- L21 ScCo2Sn, biaxial ε∥ = -1.5%, (001) plane: r²SCAN V/N 14 Å^3/atom [expt.: unstrained ScCo2Sn (Fm-3m): volume = 14.81 Å³/atom (diffraction)]
- tetragonal YPd5Sb [P4/mmm, tetragonal]: SevenNet-0 (machine-learned potential) lowest Γ-point phonon frequency excluding acoustic modes (imaginary reported as negative) 74.49 1/cm
- orthorhombic B2NP [Pmn21, orthorhombic]: r²SCAN electron effective mass 0.61 m_e
- monoclinic Ca2AlGaSb2O10 [C2, monoclinic]: MACE-MPA-0 (machine-learned potential) (remark: doubtful: the cell is unstable against strain in DFT) bulk elastic modulus 103 GPa
- orthorhombic In5Sb3S3 [Pmm2, orthorhombic]: PET-OMat-S (machine-learned potential) (remark: without LO-TO splitting) highest phonon wavenumber at q = 0 (without LO–TO splitting) 342 1/cm
- tetragonal Sc2WMo [P4mm, tetragonal]: HSE (remark: doubtful: it includes the strain energy of another functional's geometry) formation energy 0.1 eV atom⁻¹
- FePd3 [I4/mmm]: OFR2 total magnetic moment per atom 1.0 Bohr magnetons per atom [expt.: FePd3 (Cu3Au type, Pm-3m): saturation moment per atom = 1.06 μB (300 K)]
- tetragonal SrSnN [P4/nmm, tetragonal]: HSE formation energy -0.4 eV atom⁻¹
- rhombohedral Ga4P3As [R-3m, rhombohedral]: MACE-MPA-0 (machine-learned potential) V/N 17 Å^3/atom
- tetragonal LaAgZnAl2 [I-4m2, tetragonal]: GGA-PBEsol calculated Eg 0.0 eV
- tetragonal NaLi2F3 [I4/mmm, tetragonal]: PET-MAD-S 1.6 (machine-learned potential) (remark: without LO-TO splitting) highest phonon wavenumber at q = 0 (without LO–TO splitting) 534 1/cm
- LaCuSi [P63/mmc]: HSE DOS near EF (about ±0.2 eV) 0.191 states/eV per atom
- tetragonal TiNbO4 [I-4m2, tetragonal]: AM05 DOS near EF (about ±0.2 eV) 0.649 states/eV per atom, degree of spin polarisation around EF 54.56 %, largest local spin magnetic moment μ_spin 0.407 Bohr magnetons
- tetragonal K3NbO4 [I4/mmm, tetragonal]: HSE calculated Eg (direct) 1.902 eV
- YTiCu [P4/nmm]: MACE-MPA-0 (machine-learned potential) formation energy -0.1 eV atom⁻¹
- Te [P3121], +1% uniaxial strain along [0001], other dimensions held: HSE lowest Γ-point phonon frequency excluding acoustic modes (imaginary reported as negative) 81.25 1/cm
- w-boron nitride, -4.5% axial strain in the [11-20] direction: GW (G0W0@PBEsol) calculated Eg (direct) 9.754 eV [expt.: BN (hexagonal (h-BN), P63/mmc): smallest direct gap = 6.45 eV (film, doped, 300 K, photocurrent excitation spectroscopy)]
- rhombohedral Mg2Co3Ga [R-3m, rhombohedral]: PBEsol+SOC calculated Eg 0.0 eV
- cubic YOF (yttrium oxyfluoride) [F-43m, cubic], with the lattice vectors of LaOF: GGA-PBEsol (remark: without LO-TO splitting) highest phonon wavenumber at q = 0 (without LO–TO splitting) 314 1/cm
- tetragonal CaAgCuSi2 [I-4m2, tetragonal], pressurized to 4.5 GPa: HSE lowest Γ-point phonon frequency excluding acoustic modes (imaginary reported as negative) 116.6 1/cm
- rhombohedral LuInC3N6 [R3c, rhombohedral]: r²SCAN static relative permittivity 9
- Ba3La3AlGa2Si3 [C2]: mBEEF (remark: doubtful: it includes the strain energy of another functional's geometry) formation energy -0.5 eV atom⁻¹
- TiTaCo2Si2 [Amm2], -1.2% biaxial strain in the (010) plane: r²SCAN longest Co bond length in the first coordination shell 2.908 Å, lattice strain perpendicular to the (010) planes 1.893 %
- tetragonal FePtCoNi5 [P4/mmm, tetragonal]: GGA-PBEsol second-order elastic constant C13 186.1 GPa, second-order elastic constant C33 317.6 GPa, second-order elastic constant C44 146.6 GPa, largest local spin magnetic moment μ_spin 2.848 Bohr magnetons, ν (Hill average) 0.298, longitudinal sound speed in the polycrystalline material 5.772 km s⁻¹